First-principles data

| formula | space group | system | functional | remark | result | measured |
|---|---|---|---|---|---|---|
| IrLa₆O₁₂ | R-3, no. 148 | +2% biaxial strain in the (0001) plane | SevenNet-l3i5+D3(BJ) (machine-learned potential) | - | average volume per atom 16.3 Å3/atom | - |
| MoO₄Zn₂ | C2/c, no. 15 | - | WC | doubtful: the cell may not be fully relaxed | me* 0.46 mₑ | - |
| Fe₃Pt | Pm-3n, no. 223 | spins parallel | PBEsol+SOC | - | magnetic moment 2.10 μB per atom | Fe0.75Pt0.25 (Pm-3m): saturation moment per atom = 2.15 μB |
| B₂NbW | Amm2, no. 38 | - | DFT-LDA | - | calculated bandgap 0.00 eV | - |
| Pb₇S₃Se₃Te | R3m, no. 160 | +1% biaxial strain in the (0001) plane | SevenNet-0 (machine-learned potential) | - | energy relative to the unstrained structure 0.952 meV/atom; average of the two in-plane principal stresses (tension taken as positive) 0.512 GPa | - |
| Ni4Rh5Zn | P4/mmm | - | MACE-MPA-0 (machine-learned potential) | - | formation enthalpy 0.03 eV per atom | - |
| In₃La₃Si | Imm2, no. 44 | - | PET-OMat-S (machine-learned potential) | - | formation enthalpy -0.52 eV per atom | - |
| K3AlF6 | Fm-3m | - | HSEsol | - | calculated smallest valence-to-conduction band gap at the same k-point 8.445 eV | - |